Mo2S3Se, 2D form, both in-plane lattice constants changed by +0.8% | LDA (remark: without LO-TO splitting) | ω_max(Γ): 458 cm^-1
Na2Te (space group Fm-3m) | PBE (remark: without LO-TO splitting) | ω_max(Γ): 157 cm^-1
PbC3O8 (space group Cmmm) | MACE-MPA-0 (machine-learned potential) (remark: without LO-TO splitting) | ω_max(Γ): 1168 cm^-1
tetragonal AgAl4Pd (space group P4/mmm, #123) | PET-OMat-S (machine-learned potential) (remark: without LO-TO splitting) | ω_max(Γ): 313 cm^-1
CrNi4 (space group I4/m) | PBEsol (remark: without LO-TO splitting) | ω_max(Γ): 290 cm^-1
Y2GaAlN4 (space group P2/m) | PET-OMAD-S (machine-learned potential) (remark: without LO-TO splitting) | ω_max(Γ): 605 cm^-1
C15 Mo2Zr, +1.6% biaxial strain parallel to (001), zero out-of-plane strain | PET-OMat-S (machine-learned potential) (remark: without LO-TO splitting) | ω_max(Γ): 300 cm^-1
cubic PbTiO3 (space group Pm-3m), at 4 GPa | PBEsol (remark: without LO-TO splitting) | ω_max(Γ): 520 cm^-1 [lab value: PbTiO3 (tetragonal perovskite, P4mm) at ambient pressure: highest zone-centre phonon 626.8 cm⁻¹ (ceramic, 300 K, unpolarised Raman)]